DFT results

| Crystal | Space group | Case | Method | Volume per atom [Å³ per atom] | experiment |
|---|---|---|---|---|---|
| BaHBrCl | Pm, no. 6 | -0.5% (001) biaxial strain | MACE-MPA-0 (machine-learned potential) | 28.0 | - |
| Pt2CuAl3 | P-3m1, no. 164 | - | r2SCAN-L | 14.1 | - |
| WHfTaC3 | Imm2, no. 44 | - | r²SCAN | 11.2 | - |
| Li2Mg2SbP | P4mm | - | SCAN | 21.4 | - |
| BaN6 | Fddd | - | MACE-MPA-0+D3(BJ) (machine-learned potential) | 16.9 | - |
| CuAgCoBr4 | I-4 | +3% uniaxial strain along [110] | CHGNet 0.3.0 (machine-learned potential) | 28.9 | - |
| ordered Mg0.25Hg0.75S | P-43m, no. 215 | - | r2SCAN+rVV10 | 24.9 | - |
| Ru2Ni3 | C2/m, no. 12 | - | PBEsol | 11.8 | - |
| TiPd5Zn | P4/mmm, no. 123 | - | LDA | 14.8 | - |
| W2B (ditungsten boride) | I4/mcm, no. 140 | -1.5% (110) biaxial strain | r²SCAN | 12.0 | unstrained W2B (I4/mcm): volume 12.26 Å³/atom (diffraction) |
| Be2Cd2STe3 | Pmm2, no. 25 | - | PBEsol | 25.3 | - |
| AgAu2TeSe3Br | Cm, no. 8 | - | PBEsol | 26.1 | - |